Within HSE06, the (110) surface of Pd2AuAg2In2 (space group C2/m) (11.3 Å film) is found to have a calculated band gap of 0.0 eV.
A (10-10)-oriented surface of Ba5Ca (space group P-62m) (19.1 Å slab) was studied in HSE06, where its calculated band gap equals 0.0 eV.
Within HISS, a (110)-oriented surface of Sr3YZn4 (space group P4/mmm) (10.6 Å slab) is found to have a calculated band gap of 0.0 eV.
Within LDA, Pt4Rb2S5Se (space group Cm) is found to have a calculated band gap of 1.2 eV.
A (110)-oriented surface of MnN2Ni (space group I-42d) (9.0 Å slab) was studied in r2SCAN, where its calculated band gap equals 0.0 eV.
A (001)-oriented surface of NSc2Zn (space group Cmcm) (4.4 Å slab) was studied in HSE06, where its calculated band gap equals 0.0 eV.
PbSe2Sr (space group P4/mmm) was studied in PBEsol, where its calculated band gap equals 0.7 eV.
Within r2SCAN, a (001)-oriented surface of CaF6In (space group Fm-3m) (8.6 Å slab) is found to have a calculated band gap of 0.0 eV.
Within HISS+SOC, BiCuSe3Sr (space group P2_1/m) is found to have a calculated band gap of 1.1 eV.
Within PBEsol+DMFT, a (10-10)-oriented surface of CsI3Ni (space group P6_3/mmc) (6.8 Å slab) (remark: not the ground state) is found to have a calculated band gap of 3.8 eV. As measured, bulk CsI3Ni (P63/mmc) has an optical gap of 1.47 eV (powder, diffuse reflectance).
Within HISS, Bi2Ra2Zn (space group Ibam) is found to have a calculated band gap of 0.9 eV.
Within PBEsol, Al6Cu3LiNi2Y6 (space group P-6) is found to have a calculated band gap of 0.0 eV.